DFT results

With PBEsol+SOC, we obtain for FePdPt2Ni4 in P-4m2, #115 a net moment of 0.80 μB per atom.

Calculations on Co3Si in P63/mmc (+2% uniaxial strain along [0001]) with DFT-HSE06 yield a volume of 10.1 Å³ per atom.

With r²SCAN+D3(BJ), we obtain for NbPt4Se8Te2 in P3m1, #156 an energy of formation of -0.48 eV per atom.

Calculations on Mn5Si3 in P6_3/mcm, #193 (-1% biaxial strain in the (0001) plane) with PET-MAD-S 1.6 (machine-learned potential) yield a volume of 10.7 Å³ per atom. In experiments on unstrained Mn5Si3 (P63/mcm), the volume is 12.38 Å³/atom (diffraction).